At the PBE+U level, the (100) surface of CdZn2S3 [I-4m2] (5.9 Å film) shows a CBM depth below vacuum of 3.9 eV.
According to PET-OMat-S (machine-learned potential), a (110)-oriented Li₂AuSn surface [F4̄3m, cubic] (6.8 Å thick film) has an E_surf of 0.6 J/m².
At the PBE level, a neutral F interstitial in GeSiO4 [C2] (36-atom cell) shows a total spin magnetic moment of the cell of 1 μB and a max. atomic spin moment m_s of 0.525 μB.
According to PBEsol, a Pb substitutional on Ga (Pb(Ga)) (next to 4 Bi) in InGa₂SbBi₂ [P3m1, trigonal] (on 1 of 8 sublattice sites) has an average DOS within approximately ±0.4 eV of the Fermi level of 0.160 states/eV per atom.
At the PBE+D3(BJ) level, an isolated sheet of WMo₂S₃Se₃ [Cm, monoclinic] (2 ML) (remark: doubtful) shows a valence band maximum below the vacuum level of 4.9 eV.
According to PBE, Ni₄As₃Sb [Pmm2, orthorhombic] has a calculated electronic band gap of 0.0 eV.
According to r2SCAN+D3(BJ), BiSb3Se3Te3 [Pm] (remark: doubtful: it includes the strain energy of another functional's geometry) has an E_form of -0.2 eV/atom.
At the PBE level, the (0001) surface of InAl3 [P63/mmc] (5.1 Å film) shows a workfunction of 4.0 eV.
According to r2SCAN, a neutral Hf vacancy in Zn2HfSnO6 [R3] (40-atom cell, from the pure elements) has a formation energy of 17.1 eV.
According to PBE, CoNiSi₄ [Pmmn, orthorhombic] has a lattice parameter along the a axis of 3.800 angstrom, a unit-cell parameter b of 5.387 angstrom, a unit-cell edge length c of 7.615 angstrom, a density ρ of 4.899 g cm⁻³, a ⟨d_NN⟩ of 2.311 angstrom and a separation of the closest pair of atoms of 2.297 angstrom.
According to PBE+D3(BJ), Sn₃S₄TeSe [P3m1, trigonal] has an E_form of -0.4 eV/atom.
According to PBEsol, Ru₂PtNi₂Al₅ [P4/mmm, tetragonal] (remark: without LO-TO splitting) has a highest phonon wavenumber at q = 0 (without LO–TO splitting) of 383 cm^-1.
At the PBE level, the (100) surface of Hf2CSi [Pmn21] (8.0 Å film) shows an average DOS within approximately ±0.2 eV of the Fermi level of 0.531 states/eV per atom.
At the PBEsol level, a neutral Se vacancy defect (Vac(Se)) in Sn₃Se₂Te [P3̄m1, trigonal] (24 atoms per supercell, pure elements as reference) shows a formation energy of 2.2 eV.
At the PBE level, a (100)-oriented Bi₂O₂S surface [I4/mmm, tetragonal] (5.7 Å thick film) shows a workfunction of 4.3 eV.
At the LDA level, Fe₂PdPt₅ [Fmmm, orthorhombic] shows a magnetic moment per atom of 0.9 μB/atom.
At the SevenNet-0 (machine-learned potential) level, Pb₂Ti₂O₅S [Amm2, orthorhombic] shows a volume of 16 A^3/atom.
At the r2SCAN level, a Sn substitutional on In (Sn(In)) (next to 2 N) in In₄P₂NSb [Pmm2, orthorhombic] (25% Sn substitution) shows an average DOS within approximately ±0.4 eV of the Fermi level of 0.104 states/eV per atom.
According to WC, YBiAlGaO6 [R3] has a hole effective mass (harmonic mean over directions) of 1.581 m₀.
According to PBEsol, a (001)-oriented beta-FeB surface (5.9 Å thick film) has a ⟨d_NN⟩ of 1.894 angstrom, a film thickness t from the outermost nuclear positions of 4.897 angstrom and a separation of the closest pair of atoms of 1.678 angstrom.
According to HSE06, a neutral Si-on-C antisite in GeSiC2 [P-4m2] (32-atom cell) has a calculated largest E_g near the Fermi energy of 1.619 eV and a calculated HOMO-LUMO energy gap ΔE_HL of 1.619 eV.
In experiments on InP (zinc blende, F-43m), the electron affinity is 4.38 eV (300 K). At the PBEsol level, a (101̄0)-oriented wurtzite InP surface [P6₃mc, hexagonal] (14.6 Å thick film) shows a CBM depth below vacuum of 4.4 eV.
According to r2SCAN, the (110) surface of CoNiAl2 [P4/mmm] (10.2 Å film) (remark: doubtful) has a workfunction of 4.8 eV.
At the SCAN level, a (100)-oriented ZrPtGe₂ surface [Pmn2₁, orthorhombic] (8.2 Å thick film) shows a calculated electronic band gap of 0.0 eV.
According to PBE0, HfVO₄ [P2₁, monoclinic] has a calculated HOMO-LUMO energy gap ΔE_HL of 2.997 eV and a max. atomic spin moment m_s of 0.821 μB.
According to HSEsol, Mn₂CoZnF₈ [P2/m, monoclinic] has a max. atomic spin moment m_s of 4.646 μB.
In experiments on bulk LiGaSe2 (I-42d), the band gap is 3.4 eV (powder, optical band gap). According to HSE06@PBE, a (110)-oriented chalcopyrite LiGaSe₂ surface (8.3 Å thick film) has a calculated electronic band gap of 3.4 eV.
Measurements on CdF2 (fluorite, Fm-3m) find an electron affinity of 4 eV (single crystal, photoemission yield). According to optB86b-vdW, a (110)-oriented fluorite CdF₂ surface [Fm3̄m, cubic] (11.2 Å thick film) has a CBM depth below vacuum of 4.4 eV.
At the PBEsol level, a (112̄0)-oriented K₂ClBr surface [R3̄m, rhombohedral] (6.8 Å thick film) shows an E_surf of 0.3 J/m².
According to PBEsol, a (100)-oriented Au₃In surface [I4/mmm, tetragonal] (4.1 Å thick film) has a workfunction of 4.6 eV.
At the PBE level, a (112̄0)-oriented Ge₃C surface [P6̄m2, hexagonal] (5.5 Å thick film) shows an E_surf of 0.2 J/m².
According to PBEsol, Pd₂TeSeS₂ [P2₁, monoclinic] has a volume of 21 A^3/atom.